Computed values

| crystal | symmetry | method | modulus of elasticity in shear [GPa] | modulus of elasticity [GPa] | experiment |
|---|---|---|---|---|---|
| HfSiO4 (hafnium orthosilicate) | I4_1/amd, No. 141 | r2SCAN+U | 114 | 296 | Young's modulus = 297 GPa (powder, nanoindentation) |
| Cu3TiSe4 | P-43m | r²SCAN | 15 | 39 | - |
| schiavinatoite (NbBO4) | - | r2SCAN+rVV10 | 160 | 405 | - |
| YAlCO | P63mc | r²SCAN | 108 | 265 | - |
| gibbsite aluminium hydroxide | P2_1/c, No. 14 | r2SCAN+rVV10 | 28 | 74 | - |
| Fe11Si5 | Pm-3m, No. 221 | r²SCAN | 106 | 276 | - |
| Fe5Co4 | I4/mmm, No. 139 | r²SCAN | 112 | 282 | - |
| VCoIr | P2_1/m, No. 11 | r²SCAN | 87 | 232 | - |
| ZnAlPSe | R3m, No. 160 | r²SCAN | 41 | 104 | - |
| Au2TiAl | Pmmn | r²SCAN | 27.5 | 77.9 | - |
| Sr2Zn3Si | Cm, No. 8 | r²SCAN | 23 | 59 | - |
| MnGaAl | Amm2, No. 38 | r²SCAN | 66 | 160 | - |
| Ca4AsBr5 | Cmmm, No. 65 | r²SCAN | 18 | 45 | - |
| Mn3AlC | Pm-3m, No. 221 | r²SCAN | 78 | 192 | - |
| Mg3MnTe4 | P-4m2, No. 115 | r²SCAN | 13 | 36 | - |
| auricupride (Cu3Au) | - | r²SCAN | 53 | 142 | Cu3Au (fcc, Fm-3m): Young's modulus = 114.74 GPa (polycrystal) |
| LiCdSb | P6_3mc, No. 186 | r²SCAN | 18 | 47 | - |
| Li2BaTe2 | I4/mmm, No. 139 | r²SCAN | 17 | 44 | - |
| Sr2TeF2 | I4/mmm, No. 139 | r²SCAN | 27 | 68 | - |
| oP10-chromium tetraboride | - | r²SCAN | 281 | 632 | - |
| triclinic Ca2P2O7·2H2O | - | r2SCAN+rVV10 | 30 | 75 | - |
| MnGaAl3 | R-3m, No. 166 | r²SCAN | 61 | 147 | - |
| Th4Ge3N2 | C2/m, No. 12 | r²SCAN | 44 | 110 | - |
| double perovskite Ba2NiMoO6 | - | r2SCAN+U | 77 | 195 | - |